Calculated properties

With r2SCAN, we obtain for In$_5$Pd$_2$Sc$_4$ (#55) (no spin) a volume of 21.2 Å³ per atom.
Calculations on Ga$_2$SnTa$_5$ (#69) with r2SCAN yield a volume of 17.4 Å³ per atom.
Calculations on Na4SnO3 (Cc) with r2SCAN yield a volume of 16.5 Å³ per atom.
With r2SCAN, we obtain for TiCuIn (Cmcm) a volume of 16.4 Å³ per atom.
With HSE06, we obtain for CLi$_2$N$_2$ (#139) a volume of 11.7 Å³ per atom. Experiment gives it a volume of 11.78 Å³/atom (diffraction).
Calculations on Pd$_2$Th$_5$ (#15) with r2SCAN yield a volume of 28.7 Å³ per atom.
With r²SCAN+D4, we obtain for GaSiTe (#166) a volume of 26.7 Å³ per atom.
Calculations on CaCd$_2$Se$_3$ (#44) with r²SCAN+rVV10 yield a volume of 30.4 Å³ per atom.
With r2SCAN, we obtain for LiBC (P63/mmc) a volume of 7.6 Å³ per atom.
Calculations on Ca$_2$S$_4$SeZn$_3$ (#119) with HSE06 yield a volume of 24.5 Å³ per atom.
Calculations on CoSn (P6/mmm) with PBEsol yield a volume of 16.4 Å³ per atom.
Calculations on GaNiSn (#216) with r2SCAN yield a volume of 17.2 Å³ per atom.
Calculations on MgSn2O5 (Cmcm) with r²SCAN+rVV10 yield a volume of 12.9 Å³ per atom.
With r2SCAN, we obtain for π-phase Al$_9$FeMg$_3$Si$_5$ a volume of 16.4 Å³ per atom. Experiment gives Al9FeMg3Si5 (P-62m) a volume of 16.80 Å³/atom (diffraction).
With r2SCAN, we obtain for Ca2VO4 (I4/mmm) a volume of 11.8 Å³ per atom.
With r²SCAN+rVV10, we obtain for Ag2BeSnS4 (I-4) a volume of 20.9 Å³ per atom.
Calculations on Pt$_3$Sc$_2$Ti (#123) with revTPSS yield a volume of 16.9 Å³ per atom.
Calculations on Ta$_2$Te$_3$ (#12) with r²SCAN+D4 yield a volume of 26.8 Å³ per atom. As measured, it has a volume of 25.83 Å³/atom (diffraction).
Calculations on Pd5In3 (Pbam) with r2SCAN yield a volume of 16.7 Å³ per atom. In the lab, it shows a volume of 16.35 Å³/atom (diffraction).
Calculations on In$_2$Te (#164) with HSE06+D3 yield a volume of 28.6 Å³ per atom.
Calculations on ordered SrSe$_{0.5}$S$_{0.5}$ (#166) with r2SCAN yield a volume of 29.2 Å³ per atom.
With rev-vdW-DF2, we obtain for Pd2AuTe6 (C2/m) a volume of 25.2 Å³ per atom.
Calculations on HoP$_2$Rh$_2$ (#129) with r2SCAN yield a volume of 15.8 Å³ per atom.
Calculations on C$_3$Hf$_2$Ta$_2$ (#12) with r2SCAN yield a volume of 13.3 Å³ per atom.
Calculations on CaZn$_2$ (#194) with r2SCAN yield a volume of 19.4 Å³ per atom.
Calculations on pyrochlore Cd$_2$Nb$_2$O$_7$ with HSE06 yield a volume of 12.7 Å³ per atom. When Cd2Nb2O7 (Fd-3m) is measured, the volume is 12.67 Å³/atom (diffraction).
Calculations on BaGeLi$_2$O$_4$ (#121) with HSE06 yield a volume of 13.0 Å³ per atom.
With r2SCAN, we obtain for Al$_3$Ba$_3$Si$_2$ (#194) a volume of 26.8 Å³ per atom.
Calculations on InSc$_2$ (#194) with r2SCAN yield a volume of 23.0 Å³ per atom.
Calculations on BaPdS$_2$ (#63) with HSE06+D3 yield a volume of 24.3 Å³ per atom.
With r2SCAN, we obtain for ScMoSi (P4/nmm) a volume of 17.2 Å³ per atom.
Calculations on CaMgSn (Pnma) with r2SCAN yield a volume of 26.9 Å³ per atom. In the lab, it shows a volume of 26.68 Å³/atom (diffraction).